Relaxed structures from a DFT study of C on Se's site in Bi2Se3 (R-3m)

They can include metastable forms and reference structures, such as a clean host or a free molecule. Learned potentials proposed many of the starting structures, and made any amorphous part.

A periodic cell (Bi20CSe29, charge +3, atomic moments summing to 0.6 μB), relaxed in r2SCAN+rVV10 with forces of up to 0.11 eV/Å left:
50
Lattice="-10.3616 3.5894 0 -4.1447 -4.7858 -9.76 -6.217 -5.9823 9.76" pbc="T T T"
Bi -12.477 -2.393 -7.9
Bi -8.332 -2.384 -7.718
Se -10.396 -3.558 -6.252
Se -6.157 -3.589 -6.217
Se -14.503 -3.542 -6.228
Se -12.555 -0.086 -5.103
Se -16.612 -4.826 -3.438
Se -12.472 -4.798 -3.438
Se -8.293 -4.806 -3.44
Se -10.372 -1.268 -3.37
Se -6.242 -1.209 -3.432
Bi -18.718 -6.053 -1.954
Bi -10.427 -6.021 -1.969
Bi -14.557 -5.991 -1.898
Bi -8.233 -2.453 -1.865
Bi -6.338 -6.081 -1.827
Bi -12.377 -2.504 -1.763
Bi -4.181 -2.249 -1.764
Bi -10.398 1.178 -1.848
Se -8.198 -7.116 -0.09
Se -4.183 -0.123 -0.061
Se -16.574 -7.212 0.044
Se -10.541 -3.549 -0.034
Se -0.018 -0.007 0.015
Se -12.38 -7.217 0.078
Se -14.56 -3.637 0.076
Se -6.264 -3.589 0.06
Se -12.473 -0.022 0.081
Se -8.333 0.023 0.058
Bi -10.425 -8.471 1.941
Bi -16.678 -4.874 1.909
Bi -12.499 -4.805 2.02
Bi -2.088 -1.256 2.007
Bi -14.541 -1.244 2.001
Bi -10.406 -1.172 2.033
Bi -6.271 -1.234 2.022
Bi -8.293 -4.795 2.065
C -18.691 -6.036 2.89
Se -14.614 -6.03 3.544
Se -10.396 -6.029 3.502
Se -6.309 -6.032 3.526
Se -4.164 -2.408 3.538
Se -12.475 -2.409 3.568
Se -8.327 -2.402 3.568
Se -6.234 -3.618 6.246
Se -14.583 -3.645 6.273
Se -10.405 -3.594 6.294
Se -8.352 -7.139 6.362
Bi -12.498 -4.778 7.814
Bi -8.314 -4.702 7.836

A periodic cell (Bi20CSe29, charge +6), relaxed in HSE06 with forces of up to 0.23 eV/Å left:
50
Lattice="-10.3616 3.5894 0 -4.1447 -4.7858 -9.76 -6.217 -5.9823 9.76" pbc="T T T"
Bi -12.241 -2.288 -7.839
Bi -8.257 -2.274 -7.756
Se -10.288 -3.509 -6.273
Se -14.517 -3.58 -6.214
Se -6.207 -3.562 -6.24
Se -12.445 0.043 -6.208
C -14.568 -4.271 -4.457
Se -12.94 -4.716 -3.712
Se -16.2 -4.585 -3.706
Se -8.217 -4.73 -3.385
Se -10.428 -1.197 -3.375
Se -6.204 -1.085 -3.446
Bi -18.825 -6.152 -1.901
Bi -10.179 -6.083 -1.943
Bi -8.267 -2.266 -1.922
Bi -4.132 -2.135 -1.886
Bi -10.409 1.214 -1.922
Bi -14.479 -6.055 -1.681
Bi -6.301 -5.76 -1.632
Bi -12.305 -2.239 -1.582
Se -8.251 -7.026 -0.215
Se -10.25 -10.657 -0.112
Se -12.399 -7.102 -0.059
Se -6.266 -3.559 0.045
Se -10.474 -3.501 -0.036
Se -4.108 -0.103 -0.032
Se -12.427 -0.001 0.025
Se -16.619 -7.142 0.127
Se -14.562 -3.556 0.126
Se -8.328 0.054 0.061
Bi -10.359 -1.297 1.934
Bi -12.449 -4.778 2.016
Bi -14.496 -1.205 2.002
Bi -6.314 -1.118 1.971
Bi -2.282 -1.135 2
Bi -10.352 -8.373 2.094
Bi -16.516 -4.757 2.091
Bi -8.231 -4.761 2.108
Se -10.36 -5.962 3.532
Se -12.431 -2.395 3.503
Se -8.297 -2.363 3.533
Se -4.188 -2.288 3.494
Se -14.527 -5.975 3.589
Se -6.215 -5.923 3.58
Se -8.328 -7.117 6.293
Se -14.577 -3.637 6.254
Se -6.184 -3.61 6.264
Se -10.417 -3.518 6.362
Bi -12.533 -4.711 7.808
Bi -8.309 -4.697 7.773

A periodic cell (Bi20CSe29, charge +5, net moment 1 μB), relaxed in HSE06 with forces of up to 0.14 eV/Å left:
50
Lattice="-10.3616 3.5894 0 -4.1447 -4.7858 -9.76 -6.217 -5.9823 9.76" pbc="T T T"
Bi -12.347 -2.532 -7.983
Bi -8.442 -2.29 -7.86
Se -10.366 -3.612 -6.341
Se -5.687 -3.766 -6.053
Se -14.551 -3.022 -6.018
C -14.477 -1.154 -6.019
Se -12.848 -0.28 -6.03
Se -6.212 -1.211 -3.473
Se -16.551 -4.793 -3.432
Se -12.406 -4.759 -3.414
Se -8.251 -4.807 -3.432
Se -10.403 -1.238 -3.389
Bi -18.712 -5.991 -1.984
Bi -14.507 -5.977 -1.997
Bi -10.326 -6.045 -1.985
Bi -6.214 -5.978 -1.895
Bi -12.306 -2.416 -1.884
Bi -8.206 -2.411 -1.941
Bi -4.175 -2.339 -1.862
Bi -10.386 1.262 -1.888
Se -8.193 -7.128 -0.051
Se -4.134 -0.154 -0.102
Se -20.688 -7.147 -0.003
Se -6.225 -3.601 0.009
Se -10.485 -3.422 0.049
Se -8.293 0.014 0.045
Se -12.365 -7.173 0.079
Se -14.625 -3.659 0.147
Se -12.457 0.043 0.082
Se -16.497 -7.278 0.158
Bi -10.321 -8.154 1.753
Bi -2.203 -1.295 1.769
Bi -16.43 -4.635 1.889
Bi -10.385 -1.368 1.909
Bi -6.257 -1.267 1.944
Bi -12.444 -4.814 2.042
Bi -8.203 -4.781 2.001
Bi -14.485 -1.169 1.996
Se -14.548 -6.001 3.503
Se -10.324 -5.951 3.475
Se -6.205 -5.944 3.531
Se -12.426 -2.395 3.514
Se -8.307 -2.411 3.496
Se -4.14 -2.366 3.467
Se -8.325 -7.165 6.35
Se -14.554 -3.602 6.273
Se -10.363 -3.589 6.304
Se -6.175 -3.586 6.264
Bi -12.485 -4.786 7.732
Bi -8.285 -4.795 7.841

A periodic cell (Bi20CSe29, charge +4), relaxed in HSE06 with forces of up to 0.12 eV/Å left:
50
Lattice="-10.3616 3.5894 0 -4.1447 -4.7858 -9.76 -6.217 -5.9823 9.76" pbc="T T T"
Bi -12.342 -2.524 -7.965
Bi -8.418 -2.347 -7.896
Se -10.371 -3.627 -6.324
Se -5.742 -3.838 -6.024
Se -14.531 -3.046 -6.036
C -14.507 -1.178 -6.019
Se -12.893 -0.269 -6.012
Se -6.221 -1.265 -3.452
Se -8.227 -4.779 -3.407
Se -16.529 -4.74 -3.404
Se -12.416 -4.744 -3.391
Se -10.446 -1.222 -3.389
Bi -18.674 -5.954 -1.969
Bi -14.505 -5.982 -2.008
Bi -10.298 -6.031 -1.965
Bi -8.249 -2.398 -1.954
Bi -6.036 -5.82 -1.91
Bi -4.221 -2.639 -1.896
Bi -12.379 -2.375 -1.863
Bi -10.398 1.266 -1.904
Se -20.688 -7.145 0.013
Se -8.277 -7.145 0.026
Se -6.216 -3.605 0.014
Se -4.117 -0.023 0.012
Se -12.39 -7.161 0.071
Se -14.635 -3.634 0.133
Se -10.447 -3.432 0.099
Se -12.489 0.033 0.059
Se -8.289 0.028 0.071
Se -16.482 -7.271 0.174
Bi -10.318 -8.171 1.705
Bi -2.226 -1.264 1.759
Bi -16.411 -4.639 1.91
Bi -10.381 -1.379 1.917
Bi -6.244 -1.23 1.949
Bi -12.448 -4.816 2.049
Bi -8.241 -4.797 2.006
Bi -14.486 -1.171 2.029
Se -14.538 -5.951 3.508
Se -10.328 -5.954 3.474
Se -6.204 -5.937 3.547
Se -12.416 -2.393 3.533
Se -8.304 -2.398 3.494
Se -4.146 -2.356 3.476
Se -14.523 -3.593 6.314
Se -10.364 -3.617 6.317
Se -6.166 -3.578 6.306
Se -8.359 -7.227 6.387
Bi -12.462 -4.843 7.76
Bi -8.322 -4.854 7.879

A periodic cell (Bi20CSe29, charge +3, net moment 1 μB), relaxed in HSE06 with forces of up to 0.20 eV/Å left:
50
Lattice="-10.3616 3.5894 0 -4.1447 -4.7858 -9.76 -6.217 -5.9823 9.76" pbc="T T T"
Bi -12.276 -2.37 -7.988
Bi -8.296 -2.376 -7.837
Se -10.354 -3.598 -6.356
Se -6.203 -3.619 -6.358
Se -12.349 -0.014 -6.392
Se -14.524 -1.301 -4.672
Se -8.28 -4.854 -3.483
Se -16.509 -4.795 -3.502
Se -12.472 -4.813 -3.528
Se -10.432 -1.255 -3.469
Se -6.236 -1.301 -3.525
C -14.566 -1.22 -2.933
Bi -14.451 -6.013 -2.06
Bi -10.33 -6.07 -2.031
Bi -18.658 -6.013 -1.989
Bi -8.29 -2.424 -2.001
Bi -10.386 1.148 -1.972
Bi -6.171 -6.034 -1.888
Bi -4.159 -2.561 -1.934
Bi -12.513 -2.397 -1.914
Se -8.268 -7.212 -0.092
Se -12.462 -0.043 -0.061
Se -8.256 -0.049 -0.051
Se -12.421 -7.247 -0.004
Se -14.519 -3.625 -0.035
Se -6.217 -3.62 -0.029
Se -10.448 -3.476 0.022
Se -16.651 -7.308 0.068
Se -4.015 -0.103 0.086
Bi -10.334 -8.411 1.8
Bi -10.388 -1.427 1.809
Bi -2.22 -1.182 1.8
Bi -12.449 -4.881 1.94
Bi -8.256 -4.876 1.928
Bi -16.519 -4.759 1.926
Bi -14.496 -1.227 1.884
Bi -6.272 -1.245 1.89
Se -10.352 -6.03 3.406
Se -12.424 -2.451 3.416
Se -8.322 -2.469 3.406
Se -4.141 -2.399 3.395
Se -14.522 -5.997 3.481
Se -6.211 -5.994 3.464
Se -14.488 -3.662 6.236
Se -6.2 -3.621 6.236
Se -8.305 -7.276 6.273
Se -10.353 -3.657 6.255
Bi -12.494 -4.876 7.688
Bi -8.287 -4.865 7.775
Se -16.527 -2.397 9.673

A periodic cell (Bi20CSe29, charge +2, net moment 2 μB), relaxed in HSE06:
50
Lattice="-10.3616 3.5894 0 -4.1447 -4.7858 -9.76 -6.217 -5.9823 9.76" pbc="T T T"
Bi -12.288 -2.345 -7.971
Bi -8.265 -2.375 -7.861
Se -10.346 -3.577 -6.366
Se -6.255 -3.576 -6.386
Se -12.369 0.01 -6.392
Se -14.502 -1.622 -4.684
Se -16.525 -4.784 -3.502
Se -12.502 -4.822 -3.539
Se -8.268 -4.827 -3.49
Se -6.241 -1.3 -3.519
Se -10.431 -1.231 -3.479
C -14.509 -1.322 -2.909
Bi -14.465 -6.004 -2.055
Bi -18.654 -5.986 -1.969
Bi -10.34 -6.046 -2.036
Bi -4.151 -2.648 -2
Bi -8.312 -2.41 -2.004
Bi -10.385 1.149 -1.968
Bi -6.118 -5.978 -1.918
Bi -12.573 -2.362 -1.925
Se -8.3 -7.205 -0.067
Se -12.448 -0.044 -0.053
Se -16.721 -7.273 0.041
Se -12.415 -7.216 -0.039
Se -14.504 -3.629 -0.021
Se -6.204 -3.615 -0.023
Se -8.265 -0.04 -0.038
Se -10.365 -3.506 0.094
Se -4.018 -0.126 0.062
Bi -10.328 -8.388 1.793
Bi -10.368 -1.429 1.82
Bi -2.228 -1.142 1.811
Bi -12.435 -4.869 1.934
Bi -8.261 -4.864 1.926
Bi -16.533 -4.752 1.923
Bi -14.496 -1.227 1.89
Bi -6.267 -1.233 1.893
Se -10.341 -6.034 3.42
Se -12.421 -2.451 3.422
Se -8.298 -2.458 3.426
Se -4.15 -2.39 3.399
Se -14.511 -6.008 3.465
Se -6.186 -5.999 3.47
Se -6.218 -3.597 6.244
Se -8.292 -7.275 6.263
Se -14.482 -3.653 6.252
Se -10.372 -3.658 6.264
Bi -12.499 -4.875 7.706
Bi -8.289 -4.865 7.778
Se -16.557 -2.388 9.677

A periodic cell (Bi20CSe29, charge +1, net moment 1 μB), relaxed in HSE06:
50
Lattice="-10.3616 3.5894 0 -4.1447 -4.7858 -9.76 -6.217 -5.9823 9.76" pbc="T T T"
Bi -8.275 -2.392 -7.875
Bi -12.293 -2.318 -7.927
Se -10.354 -3.571 -6.359
Se -6.303 -3.56 -6.36
Se -12.313 0.041 -6.394
Se -14.507 -1.397 -4.799
Se -12.513 -4.844 -3.554
Se -16.508 -4.812 -3.505
Se -8.281 -4.824 -3.506
Se -6.256 -1.318 -3.525
Se -10.413 -1.215 -3.497
C -14.544 -1.316 -2.93
Bi -14.456 -6.021 -2.043
Bi -10.336 -6.04 -2.041
Bi -6.051 -5.993 -1.976
Bi -4.157 -2.709 -2.015
Bi -12.645 -2.363 -1.991
Bi -8.328 -2.42 -2.018
Bi -10.389 1.129 -1.96
Bi -18.649 -5.996 -1.948
Se -16.732 -7.284 0.019
Se -12.407 -7.221 -0.023
Se -8.347 -7.219 -0.036
Se -14.473 -3.619 -0.05
Se -6.213 -3.622 0.001
Se -12.436 -0.046 -0.04
Se -8.265 -0.044 -0.025
Se -10.359 -3.523 0.101
Se -4.007 -0.125 0.107
Bi -10.314 -8.368 1.789
Bi -10.375 -1.427 1.799
Bi -12.431 -4.873 1.942
Bi -8.265 -4.857 1.909
Bi -16.511 -4.75 1.904
Bi -14.496 -1.215 1.887
Bi -6.268 -1.241 1.881
Bi -2.213 -1.124 1.895
Se -10.344 -6.025 3.433
Se -8.297 -2.46 3.421
Se -12.419 -2.45 3.419
Se -4.163 -2.402 3.424
Se -14.515 -6 3.456
Se -6.176 -6.006 3.459
Se -8.273 -7.284 6.264
Se -14.467 -3.662 6.279
Se -10.367 -3.682 6.283
Se -6.229 -3.604 6.263
Bi -12.492 -4.909 7.727
Bi -8.288 -4.897 7.798
Se -16.559 -2.388 9.698

A periodic cell (Bi20CSe29, net moment 2 μB), relaxed in HSE06:
50
Lattice="-10.3616 3.5894 0 -4.1447 -4.7858 -9.76 -6.217 -5.9823 9.76" pbc="T T T"
Bi -12.427 -2.397 -7.859
Bi -8.264 -2.414 -7.863
Se -14.501 -3.579 -6.344
Se -10.341 -3.592 -6.337
Se -6.198 -3.606 -6.343
Se -12.431 -0.017 -6.322
Se -12.478 -4.766 -3.467
Se -8.272 -4.763 -3.472
Se -16.541 -4.747 -3.46
Se -6.225 -1.252 -3.462
Se -10.421 -1.175 -3.489
C -14.527 -1.168 -2.699
Bi -6.109 -5.849 -1.992
Bi -4.183 -2.538 -1.99
Bi -12.595 -2.273 -1.984
Bi -14.504 -5.971 -1.937
Bi -18.616 -5.936 -1.929
Bi -10.376 -5.94 -1.941
Bi -8.358 -2.369 -1.948
Bi -10.361 1.216 -1.942
Se -16.572 -7.204 -0.016
Se -12.418 -7.193 -0.037
Se -8.288 -7.179 0.007
Se -14.524 -3.631 0.017
Se -10.342 -3.604 0.026
Se -6.23 -3.574 -0.017
Se -12.43 0.019 -0.003
Se -8.284 -0.005 -0.02
Se -4.137 0.005 -0.004
Bi -10.324 -8.387 1.882
Bi -16.556 -4.785 1.908
Bi -12.424 -4.807 1.898
Bi -8.302 -4.78 1.875
Bi -14.501 -1.226 1.919
Bi -10.35 -1.206 1.892
Bi -6.205 -1.203 1.89
Bi -2.054 -1.2 1.884
Se -14.489 -5.982 3.445
Se -10.339 -5.989 3.419
Se -6.203 -5.991 3.434
Se -12.418 -2.4 3.422
Se -8.276 -2.374 3.42
Se -4.129 -2.391 3.416
Se -8.316 -7.242 6.298
Se -14.494 -3.582 6.318
Se -10.365 -3.609 6.303
Se -6.221 -3.588 6.33
Bi -12.43 -4.789 7.832
Bi -8.302 -4.799 7.82
Se -16.556 -2.386 9.731

A periodic cell (Bi20CSe29, charge -1, net moment 1 μB), relaxed in HSE06:
50
Lattice="-10.3616 3.5894 0 -4.1447 -4.7858 -9.76 -6.217 -5.9823 9.76" pbc="T T T"
Bi -12.423 -2.391 -7.847
Bi -8.265 -2.421 -7.85
Se -14.494 -3.573 -6.331
Se -10.355 -3.572 -6.317
Se -6.196 -3.592 -6.311
Se -12.443 -0.009 -6.306
Se -16.53 -4.774 -3.46
Se -12.475 -4.786 -3.46
Se -8.288 -4.753 -3.476
Se -6.251 -1.258 -3.478
Se -10.419 -1.172 -3.484
C -14.511 -1.19 -2.777
Bi -6.051 -5.859 -2.024
Bi -4.158 -2.59 -2.024
Bi -8.348 -2.379 -1.953
Bi -12.622 -2.277 -2.017
Bi -14.498 -5.981 -1.92
Bi -18.612 -5.935 -1.911
Bi -10.357 -5.942 -1.921
Bi -10.361 1.208 -1.93
Se -20.706 -7.172 -0.011
Se -16.569 -7.197 -0.004
Se -12.423 -7.181 -0.011
Se -8.305 -7.179 0.023
Se -14.53 -3.622 0.017
Se -10.347 -3.599 0.032
Se -6.247 -3.571 0.015
Se -12.41 0.018 0.017
Se -8.283 -0.003 0.004
Se -4.136 0.017 0.035
Bi -10.327 -8.365 1.901
Bi -16.566 -4.78 1.914
Bi -12.43 -4.79 1.901
Bi -8.307 -4.77 1.869
Bi -14.511 -1.202 1.908
Bi -10.36 -1.205 1.904
Bi -6.205 -1.198 1.897
Bi -2.064 -1.187 1.903
Se -14.498 -5.963 3.434
Se -10.359 -5.974 3.438
Se -6.196 -5.974 3.428
Se -12.431 -2.38 3.431
Se -8.281 -2.377 3.431
Se -4.134 -2.39 3.433
Se -8.267 -7.228 6.28
Se -14.483 -3.588 6.343
Se -10.362 -3.625 6.325
Se -6.217 -3.59 6.348
Bi -12.423 -4.834 7.844
Bi -8.296 -4.83 7.843

A periodic cell (Bi20CSe29, charge -2), relaxed in HSE06:
50
Lattice="-10.3616 3.5894 0 -4.1447 -4.7858 -9.76 -6.217 -5.9823 9.76" pbc="T T T"
Bi -8.258 -2.429 -7.851
Bi -12.419 -2.39 -7.832
Se -14.497 -3.584 -6.325
Se -10.359 -3.561 -6.306
Se -6.2 -3.583 -6.311
Se -12.443 -0.001 -6.304
Se -16.516 -4.806 -3.454
Se -12.496 -4.819 -3.458
Se -8.327 -4.716 -3.474
Se -6.292 -1.258 -3.467
Se -10.419 -1.127 -3.482
C -14.526 -1.181 -2.894
Bi -5.956 -5.792 -2.084
Bi -4.163 -2.701 -2.084
Bi -12.739 -2.212 -2.075
Bi -8.385 -2.362 -1.963
Bi -14.496 -6.004 -1.928
Bi -18.588 -5.925 -1.908
Bi -10.362 -5.923 -1.931
Bi -10.349 1.22 -1.938
Se -20.705 -7.163 -0.001
Se -16.579 -7.204 0.006
Se -12.422 -7.194 -0.006
Se -8.303 -7.17 0.022
Se -14.524 -3.658 0.022
Se -10.371 -3.597 0.035
Se -6.279 -3.545 0.036
Se -12.371 0.032 0.027
Se -8.275 0.002 0.021
Se -4.125 0.001 0.034
Bi -10.32 -8.353 1.898
Bi -16.567 -4.783 1.898
Bi -12.439 -4.804 1.884
Bi -8.31 -4.764 1.854
Bi -14.517 -1.199 1.872
Bi -10.364 -1.199 1.891
Bi -6.208 -1.208 1.894
Bi -2.056 -1.191 1.899
Se -14.51 -5.967 3.425
Se -10.357 -5.982 3.44
Se -6.182 -5.965 3.406
Se -12.442 -2.385 3.398
Se -8.27 -2.384 3.431
Se -4.126 -2.404 3.428
Se -8.223 -7.22 6.276
Se -10.356 -3.665 6.329
Se -14.452 -3.577 6.352
Se -6.206 -3.588 6.354
Bi -12.419 -4.86 7.847
Bi -8.281 -4.855 7.844

A periodic cell (Bi20CSe29), relaxed in HSE06 with forces of up to 0.16 eV/Å left:
50
Lattice="-10.3616 3.5894 0 -4.1447 -4.7858 -9.76 -6.217 -5.9823 9.76" pbc="T T T"
Se -4.175 -4.797 -9.695
Bi -8.313 -2.347 -7.788
Bi -6.169 -5.889 -7.591
Bi -12.448 -2.223 -7.546
Se -10.337 -3.517 -6.261
Se -6.265 -3.463 -6.273
Se -12.369 0.167 -6.255
Se -14.499 -2.897 -5.481
C -14.509 -1.997 -3.781
Se -16.66 -4.96 -3.481
Se -12.404 -4.965 -3.473
Se -8.315 -4.806 -3.54
Se -10.368 -1.188 -3.517
Se -6.189 -1.184 -3.419
Bi -5.911 -5.997 -2.441
Bi -12.752 -2.369 -2.419
Bi -10.286 -6.033 -1.975
Bi -8.299 -2.374 -1.956
Bi -14.518 -6.022 -1.897
Bi -4.113 -2.337 -1.885
Bi -10.389 1.14 -1.856
Bi -18.676 -6.018 -1.813
Se -12.427 -7.172 -0.006
Se -8.267 -7.188 0.029
Se -14.497 -3.579 -0.023
Se -6.216 -3.537 0
Se -4.066 -0.2 -0.044
Se -12.429 0.04 0.043
Se -8.314 -0.023 -0.002
Se -16.677 -7.217 0.074
Se -10.38 -3.468 0.056
Bi -16.528 -4.69 1.825
Bi -10.389 -1.375 1.769
Bi -14.478 -1.154 1.838
Bi -10.306 -8.305 1.869
Bi -12.462 -4.799 1.873
Bi -8.259 -4.799 1.884
Bi -6.257 -1.256 1.882
Se -14.497 -5.989 3.44
Se -6.181 -5.952 3.413
Se -10.342 -5.942 3.418
Se -12.446 -2.425 3.393
Se -8.309 -2.414 3.414
Se -4.185 -2.375 3.466
Se -6.201 -3.587 6.329
Se -8.284 -7.15 6.351
Se -14.516 -3.611 6.38
Se -10.372 -3.634 6.366
Bi -12.469 -4.783 7.888
Bi -8.265 -4.786 7.901

A periodic cell (Bi20CSe29, charge +4), relaxed in HSE06 with forces of up to 0.10 eV/Å left:
50
Lattice="-10.3616 3.5894 0 -4.1447 -4.7858 -9.76 -6.217 -5.9823 9.76" pbc="T T T"
Bi -12.365 -2.502 -7.952
Bi -8.414 -2.285 -7.883
Se -10.359 -3.6 -6.346
Se -5.738 -3.792 -6.077
Se -14.523 -3.059 -6.02
Se -12.85 -0.242 -6.036
C -14.485 -1.165 -5.919
Se -6.211 -1.201 -3.452
Se -16.557 -4.791 -3.412
Se -12.389 -4.774 -3.399
Se -8.257 -4.804 -3.41
Se -10.397 -1.241 -3.367
Bi -18.701 -5.98 -1.958
Bi -14.501 -5.979 -1.969
Bi -10.319 -6.02 -1.938
Bi -6.184 -5.967 -1.882
Bi -8.224 -2.407 -1.928
Bi -10.391 1.248 -1.88
Bi -12.315 -2.443 -1.844
Bi -4.183 -2.333 -1.845
Se -4.132 -0.156 -0.085
Se -10.34 -10.745 0.004
Se -8.185 -7.147 -0.018
Se -6.23 -3.604 0.03
Se -10.487 -3.456 0.036
Se -16.508 -7.248 0.136
Se -12.395 -7.19 0.073
Se -14.621 -3.651 0.138
Se -12.453 0.022 0.086
Se -8.306 0.013 0.069
Bi -10.321 -8.211 1.793
Bi -2.165 -1.286 1.807
Bi -16.482 -4.675 1.882
Bi -10.382 -1.297 1.905
Bi -12.45 -4.814 2.032
Bi -8.22 -4.784 2.017
Bi -6.249 -1.254 1.962
Bi -14.492 -1.179 1.995
Se -14.548 -6.012 3.496
Se -10.343 -5.962 3.481
Se -6.221 -5.961 3.527
Se -12.422 -2.395 3.501
Se -8.317 -2.398 3.496
Se -4.134 -2.37 3.476
Se -14.548 -3.601 6.296
Se -10.372 -3.593 6.318
Se -6.183 -3.585 6.293
Se -8.328 -7.176 6.361
Bi -12.482 -4.78 7.76
Bi -8.278 -4.787 7.854

A periodic cell (Bi20CSe29, charge +6), relaxed in DD-RSH-CAM with forces of up to 0.18 eV/Å left:
50
Lattice="-10.3616 3.5894 0 -4.1447 -4.7858 -9.76 -6.217 -5.9823 9.76" pbc="T T T"
Bi -12.248 -2.29 -7.837
Bi -8.255 -2.28 -7.748
Se -10.292 -3.506 -6.259
Se -14.519 -3.576 -6.206
Se -6.203 -3.563 -6.223
Se -12.446 0.04 -6.189
C -14.566 -4.264 -4.457
Se -12.936 -4.712 -3.713
Se -16.2 -4.582 -3.703
Se -6.203 -1.093 -3.463
Se -8.21 -4.735 -3.398
Se -10.437 -1.203 -3.389
Bi -10.185 -6.076 -1.951
Bi -18.815 -6.142 -1.908
Bi -8.271 -2.27 -1.929
Bi -4.135 -2.15 -1.891
Bi -10.409 1.216 -1.928
Bi -14.483 -6.053 -1.686
Bi -6.291 -5.765 -1.64
Bi -12.319 -2.243 -1.593
Se -8.249 -7.029 -0.214
Se -10.25 -10.653 -0.115
Se -12.392 -7.108 -0.058
Se -10.476 -3.505 -0.04
Se -4.11 -0.102 -0.034
Se -12.428 0.007 0.026
Se -16.619 -7.144 0.129
Se -14.562 -3.561 0.13
Se -6.269 -3.551 0.05
Se -8.326 0.057 0.058
Bi -10.358 -1.297 1.926
Bi -12.447 -4.78 2.023
Bi -14.498 -1.199 2.008
Bi -6.31 -1.119 1.974
Bi -2.278 -1.133 1.996
Bi -10.351 -8.372 2.101
Bi -16.523 -4.756 2.099
Bi -8.233 -4.759 2.111
Se -12.427 -2.39 3.512
Se -8.298 -2.357 3.545
Se -4.185 -2.287 3.506
Se -14.528 -5.973 3.602
Se -10.359 -5.961 3.552
Se -6.216 -5.92 3.596
Se -14.574 -3.634 6.239
Se -6.182 -3.609 6.25
Se -8.333 -7.127 6.278
Se -10.416 -3.516 6.345
Bi -12.528 -4.715 7.8
Bi -8.309 -4.703 7.766

A periodic cell (Bi20CSe29, charge +5, net moment 1 μB), relaxed in DD-RSH-CAM with forces of up to 0.15 eV/Å left:
50
Lattice="-10.3616 3.5894 0 -4.1447 -4.7858 -9.76 -6.217 -5.9823 9.76" pbc="T T T"
Bi -12.345 -2.529 -7.976
Bi -8.43 -2.303 -7.857
Se -10.363 -3.611 -6.328
Se -5.683 -3.762 -6.04
Se -14.553 -3.018 -6.003
C -14.475 -1.153 -6.009
Se -12.846 -0.277 -6.017
Se -6.211 -1.219 -3.487
Se -16.551 -4.789 -3.447
Se -12.412 -4.757 -3.436
Se -8.247 -4.81 -3.447
Se -10.405 -1.235 -3.406
Bi -18.709 -5.993 -1.991
Bi -14.506 -5.978 -2.002
Bi -10.331 -6.037 -1.992
Bi -6.217 -5.978 -1.893
Bi -12.318 -2.411 -1.893
Bi -8.213 -2.41 -1.945
Bi -4.171 -2.358 -1.873
Bi -10.387 1.257 -1.894
Se -8.187 -7.123 -0.059
Se -4.136 -0.152 -0.102
Se -20.685 -7.142 -0.002
Se -6.226 -3.604 0.011
Se -10.485 -3.422 0.049
Se -8.291 0.013 0.042
Se -12.369 -7.168 0.077
Se -14.621 -3.661 0.147
Se -12.459 0.038 0.081
Se -16.495 -7.278 0.158
Bi -10.322 -8.156 1.762
Bi -2.204 -1.29 1.773
Bi -16.436 -4.646 1.894
Bi -10.381 -1.354 1.916
Bi -6.254 -1.264 1.949
Bi -12.443 -4.808 2.047
Bi -8.209 -4.775 2.007
Bi -14.487 -1.173 2.004
Se -14.548 -6.004 3.512
Se -10.325 -5.952 3.491
Se -6.21 -5.948 3.541
Se -12.42 -2.387 3.53
Se -8.304 -2.404 3.513
Se -4.138 -2.364 3.482
Se -8.327 -7.17 6.336
Se -14.554 -3.608 6.259
Se -10.364 -3.589 6.286
Se -6.178 -3.588 6.254
Bi -12.482 -4.792 7.726
Bi -8.289 -4.797 7.836

A periodic cell (Bi20CSe29, charge +4), relaxed in DD-RSH-CAM with forces of up to 0.13 eV/Å left:
50
Lattice="-10.3616 3.5894 0 -4.1447 -4.7858 -9.76 -6.217 -5.9823 9.76" pbc="T T T"
Bi -12.339 -2.519 -7.959
Bi -8.405 -2.353 -7.889
Se -10.368 -3.625 -6.314
Se -5.739 -3.835 -6.011
Se -14.533 -3.044 -6.024
C -14.506 -1.177 -6.009
Se -12.892 -0.267 -5.999
Se -6.221 -1.268 -3.467
Se -8.225 -4.783 -3.423
Se -16.53 -4.742 -3.424
Se -12.421 -4.743 -3.413
Se -10.446 -1.221 -3.405
Bi -18.671 -5.957 -1.974
Bi -14.504 -5.982 -2.013
Bi -10.304 -6.023 -1.971
Bi -8.253 -2.399 -1.955
Bi -6.048 -5.84 -1.911
Bi -4.211 -2.623 -1.901
Bi -12.392 -2.372 -1.873
Bi -10.397 1.26 -1.908
Se -20.686 -7.142 0.013
Se -8.271 -7.139 0.021
Se -6.215 -3.606 0.014
Se -4.122 -0.025 0.009
Se -12.395 -7.154 0.069
Se -14.631 -3.639 0.133
Se -10.444 -3.434 0.103
Se -12.487 0.028 0.058
Se -8.287 0.025 0.068
Se -16.479 -7.27 0.174
Bi -10.317 -8.171 1.714
Bi -2.225 -1.265 1.766
Bi -16.42 -4.649 1.915
Bi -10.378 -1.367 1.925
Bi -8.244 -4.79 2.011
Bi -14.489 -1.176 2.034
Bi -6.243 -1.234 1.955
Bi -12.448 -4.811 2.054
Se -14.54 -5.957 3.519
Se -10.328 -5.956 3.489
Se -12.412 -2.387 3.549
Se -8.303 -2.392 3.514
Se -4.144 -2.356 3.492
Se -6.206 -5.941 3.559
Se -14.525 -3.596 6.299
Se -10.364 -3.616 6.299
Se -6.168 -3.579 6.295
Se -8.358 -7.226 6.37
Bi -12.461 -4.843 7.754
Bi -8.321 -4.848 7.873
